AlBa2NbO6 (space group Fm-3m, #225) by PBEsol → Voigt–Reuss–Hill shear modulus 104.2 GPa, VRH Young's modulus 260.6 GPa, elastic constant C11 275.7 GPa, elastic constant C12 122.7 GPa, elastic constant C44 128.2 GPa, maximum phonon frequency at Γ (simulation cell) 760.1 cm^-1
Cu2MgTa (space group Pmmm, #47) by PBEsol → B_0 120 GPa
BaIO6Tl (space group P312, #149) by r2SCAN → conduction-band effective mass 0.48 m0
K2PbSeTe (space group P21/m, #11) by PBEsol → conduction-band effective mass 0.36 m0
K2LiAlH6 (space group Fm-3m), -0.8% biaxial strain in the (001) plane by r2SCAN → ε(0) 8.8
GeNiPtSi (space group Pmm2, #25), at 2.5 GPa by HSE06 (remark: without LO-TO splitting) → highest optical phonon frequency at Γ 409 cm^-1
Ge5Se5SnTe (space group P3m1, #156), at 0.5 GPa by BEEF-vdW → volume per atom 26.4 A^3/atom
Sc2InN3 (space group P-3m1) by PET-MAD-S 1.6+D3(BJ) (machine-learned potential) → average κ_L at room temperature 15.63 W/(m K), lattice thermal conductivity perpendicular to the c axis at room temperature 16.64 W/(m K), κ_L along the c axis at room temperature 13.63 W/(m K), directionally averaged lattice thermal conductivity at room temperature without isotope scattering 15.65 W/(m K)
CuTi2V3 (space group R-3m, #166) by MACE-MPA-0 (machine-learned potential) → B_0 129 GPa
GeMgP2 (space group I-42d, #122), -2% biaxial strain in the (100) plane by SevenNet-0 (machine-learned potential) (remark: without LO-TO splitting) → highest optical phonon frequency at Γ 339 cm^-1
BaMgTe2 (space group R-3m, #166) by PBEsol → orientationally averaged effective hole mass (harmonic average) 0.280 m0, Voigt–Reuss–Hill shear modulus 18.36 GPa, VRH Young's modulus 47.70 GPa, elastic constant C11 59.04 GPa, elastic constant C12 28.40 GPa
HfS5SeZr2 (space group P3m1, #156) by HSE06+D3(BJ) → formation energy from the elements -1.80 eV/atom
CTa2Te2 (space group R-3m, #166) by LDA+SOC → near-Fermi-level density of states (DOS, window half-width ≈ 0.2 eV) 0.241 states/eV per atom
Cd4S2SeTe (space group P4mm, #99) by r2SCAN → near-Fermi-level density of states (DOS, window half-width ≈ 0.2 eV) 0.088 states/eV per atom
Cu2HgSnTe4 (space group I-42m), +0.75% biaxial strain in the (001) plane by PBEsol → computed electronic band gap 0.00 eV
Al3Pt (space group R-3m, #166) by PBEsol → minimum optical phonon frequency ω_min at the Γ point (imaginary modes negative) 109.1 cm^-1
MgZr2Sn (space group P4/mmm) by r2SCAN → Debye temperature derived from elastic moduli 334.8 K
CeNaS2 (space group R-3m, #166) by SCAN0 → maximum spin magnetic moment on a single atom 0.992 μB
In2O3 (space group C2/m) by r2SCAN → minimum optical phonon frequency ω_min at the Γ point (imaginary modes negative) 67.29 cm^-1, mean clamped-ion dielectric constant 4.852, polarization-averaged long-wavelength refractive index 2.203; vs experiment: In2O3 (Ia-3): electronic permittivity = 3.95, refractive index = 2.093 (at 589.3 nm, minimum-deviation prism)
MoPt2-type Pt2V, -1.5% biaxial strain in the (010) plane by r2SCAN → first-shell V bond distance (max.) 2.787 Å, strain along the (010) plane normal 1.758 %
YCd2AsO6 (space group R3) by r2SCAN → unit cell dimension a 5.476 Å, unit-cell parameter c 13.97 Å, crystal density 6.654 g/cc, mean nearest-neighbour distance 1.956 Å
VCu7 (space group Fm-3m) by PBEsol → magnetic moment 0.35 μ_B/atom
GeSbSe3 (space group R-3) by rVV10 → elastic constant C44 12.44 GPa, maximum phonon frequency at Γ (simulation cell) 294.0 cm^-1, VRH Poisson's ratio 0.287
ZrPd2P2 (space group P-3m1) by LDA → near-Fermi-level density of states (DOS, window half-width ≈ 0.2 eV) 0.606 states/eV per atom